Calculated properties

With revPBE, we obtain for MgCdSSe (Pmm2, no. 25) a lowest Γ-point phonon frequency excluding acoustic modes (imaginary reported as negative) of 67.25 cm-1.

With HSE06@PBE, we obtain for ordered Si0.5Ge0.5 (Pm, no. 6) (+0.8% uniaxial strain along [010]) a calculated direct band gap of 0.787 eV.

Calculations on Pb2InTaO6 (I4/m) with GGA-PBEsol yield a hole eff. mass (directional harmonic avg.) of 0.941 m₀.

With GGA-PBEsol, we obtain for Fe5CoPtCu (P4/mmm, no. 123) a mass density of 10.55 g cm⁻³, a ⟨dNN⟩ of 2.501 Å, a cell parameter a of 3.591 Å, a c of 7.279 Å and a ⟨d⟩ from the Cu site to its 12 NNs of 2.505 Å.

With MACE-MPA-0 (machine-learned potential), we obtain for CuNi4FeS8 (F-43m) an incompressibility of 110 GPa.

Calculations on Ca2OsGaO6 (Fm-3m, no. 225) with GGA-PBEsol (remark: not the ground state) yield a C44 of 71.06 GPa, a largest single-site spin moment (m_max) of 1.066 μB, a Poisson's ratio νH in the Hill approximation of 0.302, a vL (polycrystal) of 6.731 km/s, a polycrystalline transverse sound velocity of 3.584 km/s and an elastic Debye temperature θD of 529.3 K.

With GGA-PBE, we obtain for CsSrI3 (Pm-3m, no. 221) a direction-averaged optical dielectric constant of 3.090, an orientationally averaged refractive index in the long-wavelength limit of 1.758 and a birefringence (ne − no) of 0.000.

Calculations on NbP (I4_1md, no. 109) with GGA-PBE yield a C44 of 98.39 GPa, a Poisson's ratio νH in the Hill approximation of 0.264, a vL (polycrystal) of 7.157 km/s, a polycrystalline transverse sound velocity of 4.054 km/s and an elastic Debye temperature θD of 532.9 K. In experiments on it, the C44 is 109 GPa (tetragonal non-centrosymmetric, single crystal, 77 K, ultrasound pulse-echo).

Calculations on Cu5Pt3 (P-6m2, no. 187) with EAM (force field) yield a cell volume per atom of 13 Å3/atom.

With revPBE, we obtain for cubic perovskite SrNbO3 (Pm-3m, no. 221) a total DOS at the Fermi energy of 0.240 states/eV per atom.

Calculations on BaPbHf2O6 (P4/mmm, no. 123) with optB88-vdW yield a calculated direct band gap of 3.622 eV.

With SevenNet-l3i5 (machine-learned potential), we obtain for Pb2ZrHfO6 (P4mm, no. 99) a lowest Γ-point phonon frequency excluding acoustic modes (imaginary reported as negative) of -48.96 cm-1.